First-principles data

At the r²SCAN level, tetragonal BaRhIrAl2 [I-4m2, no. 119] (in the unit cell of BaRhIrSn2) shows a ρ(300 K) of 41.4 μΩ·cm. At the r²SCAN level, monoclinic NbMoGe4 [C2/m, no. 12] shows an average of the 10 shortest interatomic distances from the Nb site of 2.764 Å. According to r²SCAN, PdCu2Ga [P4/mmm] has a density of states N(E) averaged over approximately EF ± 0.2 eV of 0.409 states/eV per atom and an average Fermi velocity of 6.798 10⁵ m/s. At the BEEF-vdW level, orthorhombic La2Ir [Pnnm, no. 58] shows an E_form of -0.60 eV atom⁻¹. According to r²SCAN, tetragonal Mn3FeNi2 [P4/mmm, no. 123] has a calculated bandgap energy of 0.00 eV. According to r²SCAN, tetragonal HfGaAl [P4/nmm, no. 129] has a cell volume per atom of 17.3 Å3/atom. At the rev-vdW-DF2 level, tetragonal Cs2ZrBr5I [I4mm, no. 107] ((100) plane strained biaxially by -1.6%) shows a cell volume per atom of 36.7 Å3/atom. At the LDA level, Hg4SSe3 [Cm] (remark: doubtful: it includes the strain energy of another functional's geometry) shows an E_form of -0.18 eV atom⁻¹. According to HSE12s, CaPd3B [P4mm] has a lowest ω_opt(Γ) (< 0 if imaginary) of 104.2 cm-1. According to r²SCAN, orthorhombic NbCu5 [Cmmm, no. 65] has a cell volume per atom of 12.7 Å3/atom. According to PET-OMat-S (machine-learned potential), monoclinic GaB3As2PSb [Cm, no. 8] has a lowest ω_opt(Γ) (< 0 if imaginary) of 113.4 cm-1. According to r²SCANh, YAgSeS [P3m1] has a calculated bandgap energy of 2.74 eV. According to r²SCAN, hexagonal TaAs2 [P6_422, no. 181] has a lowest ω_opt(Γ) (< 0 if imaginary) of 45.31 cm-1. At the optB88-vdW level, tetragonal IrAuSn4 [P4/mmm, no. 123] shows a calculated bandgap energy of 0.00 eV. According to GGA-PBEsol, VCu2 [Cmcm] has a cell volume per atom of 11.9 Å3/atom. At the r²SCAN level, rhombohedral Hg2Zn3S4Se [R3m, no. 160] shows a lowest ω_opt(Γ) (< 0 if imaginary) of 18.59 cm-1 and a 300 K lattice thermal conductivity (LTC) transverse to the c axis of 1.589 W/mK. According to PET-OMat-S (machine-learned potential), tetragonal Ga2Te2Se [I4_1md, no. 109] (remark: doubtful: the cell is unstable against strain in DFT) has a K0 of 20 GPa. In the lab, Ga2Te2Se (defect zincblende, aperiodic 2D vacancy structures, F-43m) shows a bulk modulus of 38 GPa (powder, 300 K, high-pressure X-ray diffraction in diamond anvil cell). At the PET-OMat-S (machine-learned potential) level, WCuSe2 [P63mc] (remark: without LO-TO splitting) shows an ω_max(Γ) of 256 cm-1. According to r²SCAN, rhombohedral InGa3P2As2 [R3m, no. 160] has a lowest ω_opt(Γ) (< 0 if imaginary) of 44.80 cm-1, an orientation-averaged phonon thermal conductivity at room temperature of 20.48 W/mK, a 300 K lattice thermal conductivity (LTC) transverse to the c axis of 23.27 W/mK and an average lattice thermal conductivity of the isotopically pure crystal at room temperature of 20.83 W/mK. At the WC level, monoclinic BaSnS2 [Pm, no. 6] shows a calculated bandgap energy of 0.67 eV. Experimentally, BaSnS2 (monoclinic, P21/c) has a band gap of 2.4 eV. At the HISS level, Ba2SrNa [P4mm] shows a density of states N(E) averaged over approximately EF ± 0.2 eV of 1.065 states/eV per atom and an average Fermi velocity of 2.332 10⁵ m/s. According to DD-r²SCANH, orthorhombic SiCN2 [Pmn2_1, no. 31] ((001) plane strained biaxially by +2%) has a calculated min. direct gap of 3.776 eV. According to GGA-PBEsol, Ta5MoCN5 [P3m1] (remark: without LO-TO splitting) has an ω_max(Γ) of 702 cm-1. According to PBEsol+SOC, Zr4CoAg [P4/mmm] has a magnetic moment per atom of 0.11 μB per atom.